DFT results

rock-salt ZrC (Fm-3m) | PET-OMAD-S (machine-learned potential) | atomic volume 12.7 Å³ per atom; vs expt.: volume = 12.98 Å³/atom (298 K, diffraction)
trigonal palladium ditelluride (PdTe₂) (No. 164), (0001) plane strained biaxially by -1.2% | RPBE | atomic volume 25.7 Å³ per atom; vs expt.: unstrained PdTe2 (P-3m1): volume = 23.90 Å³/atom (113 K, diffraction)
tetragonal magnesium zinc telluride (MgZn₂Te₃) (No. 119) | vdW-DF-C09 | atomic volume 30.7 Å³ per atom
cassiterite (tin dioxide), (001) plane strained biaxially by -1% | rigid-ion Morse (force field) | atomic volume 11.8 Å³ per atom; vs expt.: unstrained SnO2 (P42/mnm): volume = 11.92 Å³/atom (diffraction)
rock-salt NbC (Fm-3m) | DFT (r2SCAN) | atomic volume 11.3 Å³ per atom; vs expt.: volume = 11.16 Å³/atom (diffraction)
vacancy-ordered double perovskite cesium hexachloroplumbate(IV) | PET-OMAD-S (machine-learned potential) | atomic volume 31.5 Å³ per atom; vs expt.: volume = 31.38 Å³/atom (diffraction)
zincblende aluminum phosphide | DFT-PBEsol | atomic volume 20.4 Å³ per atom
trigonal Cu-Al compound Cu₂Al₃ (No. 164), (0001) plane strained biaxially by -1% | PET-MAD-S 1.6 (machine-learned potential) | atomic volume 14.4 Å³ per atom